Calculated properties

| Formula | Symmetry | Case | Method | Remark | Volume per atom [Å³ per atom] | measured |
|---|---|---|---|---|---|---|
| cubic Zn3CuO | Pm-3m | - | BEEF-vdW | - | 14.6 | - |
| Mg9Te2SeC9 | P-62m | - | GGA-PBEsol | - | 15.0 | - |
| orthorhombic LiHTe | Pmc2_1 | +0.75% (100) biaxial strain | MACE-MPA-0 (machine-learned potential) | - | 23.3 | - |
| tetragonal ordered PbSe0.5Te0.5 | P4/mmm | - | GGA-PBEsol | - | 31.0 | - |
| trigonal PdNi4Cu4In3 | P3m1 | at a pressure of 6 GPa | r²SCAN+rVV10 | - | 12.9 | - |
| monoclinic Fe2PdMn6 | C2/m | - | MACE-MPA-0 (machine-learned potential) | not the ground state | 12.0 | - |
| cubic Sr2ScAuO6 | Fm-3m | at a pressure of 3 GPa | HSE | - | 12.7 | - |
| rhombohedral Ba2IrAl | R3m | - | SOGGA | - | 34.9 | - |
| monoclinic ordered Ta0.25Nb0.75As | P2_1/m | at a pressure of 3 GPa | GGA-PBEsol | - | 17.2 | - |
| tetragonal K2MoOCl5 | I4mm | -2% uniaxial deformation along [100] | r²SCAN | - | 25.4 | unstrained K2MoOCl5 (Pnma): volume = 25.21 Å³/atom (diffraction) |
| tetragonal Li2MnSnSe4 | I-4 | +3% (110) biaxial strain | r²SCAN | - | 26.4 | - |
| Nb3P4 | Immm | - | HSE | - | 15.2 | - |
| bixbyite In2O3 | Ia-3 | - | SevenNet-l3i5 (machine-learned potential) | - | 13.7 | volume = 12.94 Å³/atom (diffraction) |
| AuCu2GaS4 | Fmm2 | - | PET-OMAD-S (machine-learned potential) | - | 18.6 | - |
| rhombohedral In7NSb6 | R3m | - | PET-OMat-S (machine-learned potential) | - | 33.6 | - |
| orthorhombic Nb2WHfO8 | Cmmm | - | r²SCAN+D3(BJ) | - | 11.8 | - |